{"formula": "AlB2-type MgB2", "sg": "P6/mmm", "xc": "HSEsol", "remark": "without LO-TO splitting", "highest-frequency Γ mode without LO–TO splitting [cm-1]": 740}
{"formula": "rock-salt EuTe", "xc": "vdW-DF-cx", "remark": "without LO-TO splitting", "highest-frequency Γ mode without LO–TO splitting [cm-1]": 123, "experiment": "EuTe (Fm-3m): highest zone-centre phonon = 109.5 cm⁻¹ (film, 5 K, far-infrared transmission)"}
{"formula": "zinc-blende GaP", "xc": "DFT-LDA", "remark": "without LO-TO splitting", "highest-frequency Γ mode without LO–TO splitting [cm-1]": 365, "experiment": "highest zone-centre phonon = 367 cm⁻¹ (zinc blende, Raman spectroscopy)"}
{"formula": "spinel ZnMn2O4", "xc": "LAK", "remark": "without LO-TO splitting", "highest-frequency Γ mode without LO–TO splitting [cm-1]": 671, "experiment": "highest zone-centre phonon = 679 cm⁻¹ (tetragonal spinel, ceramic, 300 K, micro-Raman scattering)"}
{"formula": "NaCl-type RbBr", "xc": "LAK", "remark": "without LO-TO splitting", "highest-frequency Γ mode without LO–TO splitting [cm-1]": 98, "experiment": "RbBr (Fm-3m): highest zone-centre phonon = 88 cm⁻¹ (film, far-infrared transmission)"}
{"formula": "zircon-type ScPO4", "xc": "r2SCAN, harmonic", "remark": "without LO-TO splitting", "highest-frequency Γ mode without LO–TO splitting [cm-1]": 1081}
{"formula": "perovskite KMgF3", "sg": "Pm-3m", "xc": "revTPSS", "remark": "without LO-TO splitting", "highest-frequency Γ mode without LO–TO splitting [cm-1]": 453, "experiment": "highest zone-centre phonon = 456.7 cm⁻¹ (single crystal, infrared reflectivity at room temperature)"}
{"formula": "α-MoO3", "sg": "Pnma", "xc": "RPBE", "remark": "it relaxed far from the starting structure; without LO-TO splitting", "highest-frequency Γ mode without LO–TO splitting [cm-1]": 1015, "experiment": "highest zone-centre phonon = 996 cm⁻¹ (orthorhombic alpha, 300 K, micro-Raman)"}